Simulation summary

With r²SCAN, we obtain for Au2 Mo3 Ta1 [#38] a lattice constant a of 3.342 Å, a lattice constant b of 4.325 Å, a lattice constant c of 13.66 Å, a density of 14.51 g/cm³ and a mean distance to the nearest neighbour of 2.733 Å.

Calculations on LaRuGe2 [R-3m] (on the lattice of LaNiGe2) with r²SCAN yield a mean distance to the nearest neighbour of 2.613 Å and a mean distance from the Ru site to its 6 nearest neighbours of 2.468 Å.

Calculations on Ge1 I1 O6 Sc1 [#149] with HISS (remark: without LO-TO splitting) yield a highest zone-center phonon of 748 cm⁻¹.

With PET-OMAD-S (machine-learned potential), we obtain for hcp Mg [P63/mmc] a shear modulus (Hill average) of 19.65 GPa, a Young's modulus (Hill average) of 49.76 GPa, an elastic constant C11 of 62.88 GPa, an elastic constant C12 of 25.17 GPa, an elastic constant C13 of 18.91 GPa and an elastic constant C33 of 67.65 GPa. As measured, it has a shear modulus of 16.5 GPa (cast), a Young's modulus of 44.1 GPa (298 K), a C11 of 59.43 GPa (single crystal, 298 K, adiabatic, ultrasonic pulse), a C12 of 25.9 GPa (single crystal, 300 K), a C13 of 21.7 GPa (hexagonal, single crystal, 293 K, ultrasonic) and a C33 of 61.7 GPa (hcp, single crystal, 298 K).

Calculations on F6 Li1 Rb2 Sc1 [#225] (on the lattice of Rb2LiGaF6) with HSE06 yield a computed band gap of 9.44 eV.

With PBEsol, we obtain for L10 MnPd [#123] (-1.5% uniaxial strain along [110]) a density of states within about 0.4 eV of the Fermi level of 0.552 states/eV per atom, a highest zone-centre vibration of the computed cell of 225.7 cm⁻¹, a largest spin moment on one atom of 3.830 μB, an energy relative to the unstrained cell of 1.863 meV/atom and a uniaxial stress, positive in tension of -2.568 GPa. In the lab, unstrained MnPd (CuAuI type, P4/mmm) shows an ordered moment of 4.4 μB (for Mn, 298 K, neutron diffraction).

With r2SCAN+rVV10, we obtain for Ni1 Pd1 V1 [#187] a volume of 12.7 Å³ per atom.

With PET-OMAD-S (machine-learned potential), we obtain for Cu1 Ti2 W1 [#123] a volume of 14.8 Å³ per atom.